DFT results

SrTl in Pm-3m, no. 221, +2.4% biaxial strain parallel to (001) / PBE / density of states within about 0.2 eV of the Fermi level: 0.579 states/eV per atom / mean Fermi velocity: 7.661 10⁵ m/s / mean in-plane stress, positive in tension: 1.132 GPa
Cr₃Si in Pm-3n, no. 223, pressurized to 16 GPa / optB88-vdW / volume: 10.8 Å³ per atom [lab value: Cr3Si (Pm-3n) at ambient pressure: volume 11.81 Å³/atom (diffraction)]
β-Ge3N4 in P63/m, -1.5% biaxial strain in the (0001) plane / PBE / computed band gap: 2.00 eV
3C-SiC, -3% biaxial strain parallel to (111) / PBE0@PBE / computed smallest direct gap: 6.197 eV [lab value: unstrained SiC (cubic, F-43m): smallest direct gap 6.0 eV (300 K)]